Calculated properties

crystal  space group  case  measured  functional  remark  result
NaInHfF6  P312  -  -  AK13  -  computed band gap Eg 6.11 eV
C4H3F2N  Pbca  P = 1 GPa  C4H3F2N (Pbca) at ambient pressure: volume 10.40 Å³/atom (120 K, diffraction)  vdW-DF3-opt1  -  volume per atom 9.2 A^3/atom
TiMnCoGa  F-43m  (001)-plane biaxial strain: -2.4%  -  DFT-PBEsol  -  orbital magnetic moment of the most magnetic element 0.041 μB; strain-induced change in total energy 13.14 meV/atom; average of the two in-plane principal stresses (tension taken as positive) -7.135 GPa
Hf2O  P-3m1  -  -  PET-OMAD-S (machine-learned potential)  -  volume per atom 15.0 A^3/atom
orthorhombic GeTe  -  P = 1 GPa  GeTe (distorted rock-salt, R3m) at ambient pressure: refractive index 6 (electronic part, low-frequency (long-wavelength) limit)  mBEEF  doubtful: the cell's symmetry or starting geometry may have kept it from a lower structure  onset of the high-absorption region (α ≥ 10/μm) 0.456 eV; 589 nm reflectivity 80.47 %; optical constant n at 589 nm 2.894; extinction coefficient at 589 nm 6.641; optical constant n at 193 nm 1.907; extinction coefficient at 193 nm 1.638
UCu2Si2  P4/nmm  -  -  PET-OMat-S (machine-learned potential)  without LO-TO splitting  ω_max(Γ) 362 cm^-1
NaCuSe  Cmme  (001)-plane biaxial strain: -2%  -  DD-r2SCANH  -  onset of the high-absorption region (α ≥ 10/μm) 4.533 eV; 589 nm reflectivity 13.75 %; optical constant n at 589 nm 2.179; extinction coefficient at 589 nm 0.000; optical constant n at 193 nm 2.018; extinction coefficient at 193 nm 1.624
C20H13Br2N  P-1  -  -  PET-OMat-S+D3(BJ) (machine-learned potential)  -  ΔEf 0.00 eV/atom